Calculated properties

Q: What does r2SCAN give for Ga-III in I4/mmm (no spin)?
A: The V/N is 17.8 Å^3/atom.
In the lab, Ga (Cmcm) shows a volume of 18.68 Å³/atom (257 K, diffraction).

Q: What does r2SCAN give for the (1-10) surface of Ba6Bi2O11 in P1?
A: The γ_surf is 0.58 J m-2.

Task: estimate the r2SCAN+U result for V2(PO4)F in No. 141.
Answer: crystallographic density D_x 3.77 g/cm^3 and ΔE vs. competing phases 2 meV per atom

Q: What does r2SCAN+U+rVV10 give for TiTaF7 in No. 69?
A: The V/N is 15.6 Å^3/atom.

Q: What does r2SCAN give for CoAl(B3O7)(OH) in No. 33?
A: The rigidity modulus is 18 GPa and the Young's modulus (Y) is 45 GPa.

Task: estimate the r2SCAN+rVV10 result for CuMgNiCoSe4 in No. 187.
Answer: crystallographic density D_x 6.07 g/cm^3, ΔE vs. competing phases 111 meV per atom, cohesive energy E_c 3.84 eV/atom and Fermi-level density of states 0.37 per eV per atom

Task: estimate the r2SCAN+rVV10 result for CoSi2Bi in No. 147.
Answer: crystallographic density D_x 7.21 g/cm^3, ΔE vs. competing phases 46 meV per atom, cohesive energy E_c 4.56 eV/atom and Fermi-level density of states 0.24 per eV per atom

Task: estimate the HSE06 result for Al2GeO5 in No. 59.
Answer: computed smallest direct band-gap energy E_g,dir 5.39 eV, crystallographic density D_x 4.41 g/cm^3 and ΔE vs. competing phases 38 meV per atom

Task: estimate the r2SCAN result for Co6B in No. 194.
Answer: net magnetic moment μ 1.29 μB per atom

Q: What does r2SCAN+D4 give for Sc2CHF in No. 156?
A: The rigidity modulus is 85 GPa and the Young's modulus (Y) is 208 GPa.

Task: estimate the r2SCAN result for Ti24W32C39 in No. 160.
Answer: ΔE vs. competing phases 20 meV per atom and Fermi-level density of states 0.32 per eV per atom

Q: What does PBEsol give for CaSn2 in No. 166?
A: The net magnetic moment μ is 0.00 μB per atom.

Task: estimate the r2SCAN result for the Cu3GaIr4Os2Ta2S16 (112) surface in No. 121 (remark: may be polar).
Answer: γ_surf 0.92 J m-2

Task: estimate the r2SCAN result for Cr6Co3NiSi2C2 in No. 25.
Answer: V/N 11.2 Å^3/atom

Q: What does r2SCAN give for BaSiBi2 in No. 4?
A: The crystallographic density D_x is 6.89 g/cm^3, the ΔE vs. competing phases is 88 meV per atom, the cohesive energy E_c is 3.33 eV/atom and the Fermi-level density of states is 0.30 per eV per atom.

Q: What does r2SCAN give for Cr5Ge in No. 164?
A: The V/N is 13.2 Å^3/atom.

Task: estimate the HSE06 result for La2Si2O7 in No. 12.
Answer: V/N 14.7 Å^3/atom
Experiment gives La2Si2O7 (P-1) a volume of 13.17 Å³/atom (diffraction).

Q: What does r2SCAN give for Th4Mn2Ni8Be3Si3As4N4 in No. 139?
A: The largest site-resolved magnetic moment is 3.84 μB, the magnetization is 0.00 T, the absolute value of the spin polarization at E_F is 0.00 % and the energetic preference for ferromagnetism over the lowest-lying alternative ordering is -496 meV per magnetic atom.

Q: What does r2SCAN+rVV10 give for Sb2SiS6 in No. 13?
A: The crystallographic density D_x is 3.33 g/cm^3, the ΔE vs. competing phases is 74 meV per atom and the cohesive energy E_c is 3.56 eV/atom.

Q: What does r2SCAN give for Ba2Si(BF4)2F6 in C2/m?
A: The computed electronic band gap is 8.99 eV.

Q: What does r2SCAN+U give for NiFeO(PO4) in No. 62?
A: The rigidity modulus is 62 GPa and the Young's modulus (Y) is 165 GPa.

Q: What does r2SCAN give for YRuVO6 in Pc?
A: The net magnetic moment μ is 0.00 μB per atom.

Task: estimate the r2SCAN+rVV10 result for HgInSbTe in R3m.
Answer: enthalpy of formation -0.15 eV/atom

Q: What does r2SCAN+rVV10 give for Zr2Fe3Co in No. 166?
A: The crystallographic density D_x is 7.74 g/cm^3, the ΔE vs. competing phases is 23 meV per atom, the cohesive energy E_c is 5.49 eV/atom and the Fermi-level density of states is 0.69 per eV per atom.